DFT results

Within revTPSS, Hf2SnGeO8 in P2 is found to have a theoretical lowest direct bandgap of 3.441 eV.
Within r²SCAN, LaPdGa₂ in No. 65 (remark: doubtful: it includes the strain energy of another functional's geometry) is found to have an enthalpy of formation of -0.84 eV/atom.
Within PET-OMAD-S (machine-learned potential), 2H-CuInO₂ in No. 194 (under +2.4% shear between [11-20] and [0001]) is found to have an E_strained − E_unstrained of 0.355 meV per atom and a shear component of the stress tensor of 0.390 GPa.
WMoN₂ in No. 164 (under +3% shear between [0001] and [1-100]) was studied in PW91, where its density of states N(E) averaged over approximately E_F ± 0.2 eV equals 0.455 states/eV per atom and its average band velocity magnitude at E_F equals 7.100 10⁵ m/s.
Within GGA-PBEsol, GeSi₉C₂ in No. 8 is found to have a density of states N(E) averaged over approximately E_F ± 0.4 eV of 0.135 states/eV per atom.
SnSi₃Ge₄ in No. 156 was studied in PET-OMat-S (machine-learned potential), where its enthalpy of formation equals 0.07 eV/atom.
Within GGA-PBEsol, KAgO in No. 139 (under +1.5% shear between [110] and [001]) is found to have an E_strained − E_unstrained of 0.134 meV per atom and a shear component of the stress tensor of 0.132 GPa.
Within r²SCAN, InAlN₂ in No. 156 is found to have a hole effective mass m_h* harmonically averaged over directions of 0.583 m₀, an isotropic shear modulus μ (Hill approximation) of 78.57 GPa, a Young's modulus (Voigt–Reuss–Hill average) of 203.9 GPa, an elastic stiffness constant C11 of 274.4 GPa and an elastic stiffness constant C12 of 111.3 GPa.
Within LDA, a free-standing 2D crystal of ZnSiS₃ (keeping the CdSiS₃ lattice) is found to have a DOS at E_F of 0.225 states/eV per atom.
Within GGA-PBEsol, ScNiO₃ in No. 99 (P = 6 GPa) is found to have a mean atomic volume of 10.0 Å³/atom.
Within GGA-PBE, MnCoPt₆ in No. 166 is found to have a magnetic moment per atom of 0.80 μ_B/atom.
SbTaCl8 in P2 was studied in r²SCAN, where its m_e* equals 2.33 m₀.
Ga₂NAs in No. 115 (keeping the Ga₂NP lattice) was studied in GGA-PBEsol, where its isotropic shear modulus μ (Hill approximation) equals 36.81 GPa, its Young's modulus (Voigt–Reuss–Hill average) equals 101.5 GPa, its elastic stiffness constant C11 equals 165.0 GPa, its elastic stiffness constant C12 equals 142.2 GPa, its elastic stiffness constant C13 equals 115.3 GPa and its elastic stiffness constant C33 equals 178.3 GPa.
Within PBE+D3(BJ), SbBr₃ in No. 12 (-1.6% uniaxial strain parallel to [100]) is found to have an E_strained − E_unstrained of 0.620 meV per atom and a σ_uniaxial (tensile > 0) of -0.330 GPa.
orthorhombic perovskite BaPbO₃ (biaxial ε_∥ = +1.6%, (001) plane) was studied in PET-OMat-S (machine-learned potential), where its mean atomic volume equals 16.8 Å³/atom. In the lab, unstrained BaPbO3 (Imma) shows a volume of 15.44 Å³/atom (diffraction).
Ba₂La₂MnO₆ in No. 139 (-1.5% uniaxial strain parallel to [110]) was studied in GGA-PBEsol, where its magnetic moment per atom equals 0.36 μ_B/atom.
Within WC, GaNbC₂ in No. 186 is found to have a theoretical lowest direct bandgap of 0.577 eV.
Within SCAN, Y₄As₂Te₃ in No. 215 is found to have a theoretical electronic band gap of 0.24 eV.
Within GGA-PBE, MgCdZn₂O₄ in No. 156 (+2% uniaxial strain parallel to [11-20]) is found to have a mean transverse strain ε_trans of -0.698 %.
HfSn₃O₈ in No. 65 (P = 3 GPa) was studied in r²SCAN, where its cell parameter a equals 7.207 Å, its b equals 10.10 Å, its c equals 3.536 Å, its crystal density equals 8.551 g/cm3, its avg. NN distance r_NN equals 2.175 Å and its shortest Hf–X distance (X in the first shell) equals 2.170 Å.
Within GGA-PBE, MgSnZn2O4 in P-42m (+1.6% uniaxial strain along [001]) (remark: doubtful) is found to have a hole effective mass m_h* harmonically averaged over directions of 1.704 m₀.
Within GGA-PBEsol, TiCoCuAg in No. 99 is found to have a mean atomic volume of 13.5 Å³/atom.
Within GGA-PBE, Li₂SbNbO₆ in No. 148 is found to have an elastic stiffness constant C13 of 97.61 GPa, an elastic stiffness constant C33 of 254.4 GPa, an elastic stiffness constant C44 of 112.8 GPa, a ν (Hill average) of 0.220, a polycrystalline longitudinal elastic wave velocity v_l of 7.379 km s⁻¹ and an aggregate shear-wave velocity V_S of 4.419 km s⁻¹.
Within GGA-PBE, LaAgV₂O₆ in No. 123 (P = 2 GPa) is found to have a density of states N(E) averaged over approximately E_F ± 0.2 eV of 0.268 states/eV per atom and a largest local magnetic moment (spin contribution) of 0.752 μB.